{"compound": "β-Ni₂As₂O₇", "method": "r2SCAN+U", "formation energy per atom [eV atom⁻¹]": -1.38}
{"compound": "LaPd₂In intermetallic", "space_group": "P6₃/mmc, No. 194", "system": "(101̄2) surface", "method": "r2SCAN meta-GGA", "electron work function [eV]": 3.50}
{"compound": "lithium copper oxide LiCuO", "space_group": "I4/mmm, No. 139", "experiment": "volume = 11.50 Å³/atom (diffraction)", "method": "r2SCAN meta-GGA", "atomic volume [Å³/atom]": 11.2}
{"compound": "Ge₂As₂Se₅", "space_group": "P3̄m1, No. 164", "method": "the study of doping limits (r2SCAN+rVV10, against HSE06's band edges)", "n-type pinning energy below the CBM [eV]": 1.14, "p-type Fermi level limit above E_v [eV]": 0.20}
{"compound": "Cu2SnBr6", "space_group": "R-3", "method": "r2SCAN+rVV10", "exfoliation energy per unit area [meV/Å²]": 15.7}
{"compound": "CsCl-type LuCd", "space_group": "Pm-3m", "method": "r2SCAN meta-GGA", "net spin moment [μB per atom]": 0.00}
{"compound": "Ag2InGaS4", "space_group": "I-42m", "method": "r2SCAN meta-GGA", "atomic volume [Å³/atom]": 23.0}
{"compound": "strontium hafnium titanium oxide Sr₂₄Hf₅TiO₃₆", "space_group": "P3̄, No. 147", "method": "r2SCAN meta-GGA", "K_0 [GPa]": 98}
{"compound": "Sc₃MgRu₂ intermetallic", "space_group": "P4/mmm, No. 123", "method": "r2SCAN meta-GGA", "specific surface energy of the easiest face in its most favourable termination [J/m2]": 0.83}
{"compound": "silver aluminum fluoride Ag₄AlF₇", "space_group": "C2/m, No. 12", "system": "(100) surface", "method": "r2SCAN+rVV10", "remark": "from the mean of two faces 0.7 eV apart", "electron affinity at the semilocal level [eV]": 5.34, "VBM depth below vacuum (semi-local functional) [eV]": 6.26}
{"compound": "neodymium cobalt arsenide NdCo₂As₂", "space_group": "I4/mmm, No. 139", "method": "r2SCAN meta-GGA", "atomic volume [Å³/atom]": 16.5}
{"compound": "In₁₂Sb₃PO₂₈", "space_group": "C2/m, No. 12", "method": "HSE06 hybrid DFT", "calculated band gap [eV]": 2.22}
{"compound": "rubidium molybdenum selenide RbMo₆Se₇", "space_group": "R3̄, No. 148", "method": "r2SCAN meta-GGA", "K_0 [GPa]": 34}
{"compound": "zirconium aluminum nitride Zr₅Al₃N", "space_group": "P6₃/mcm, No. 193", "system": "(213̄0) surface", "method": "DFT (PBEsol)", "γ_surf [J/m2]": 1.97}
{"compound": "PrTi6As7O24", "space_group": "P1", "method": "r2SCAN meta-GGA", "K_0 [GPa]": 83}
{"compound": "NdZnSbO", "space_group": "P4/nmm, No. 129", "method": "HSE06 hybrid DFT", "remark": "4f levels left out", "calculated direct band gap [eV]": 0.82}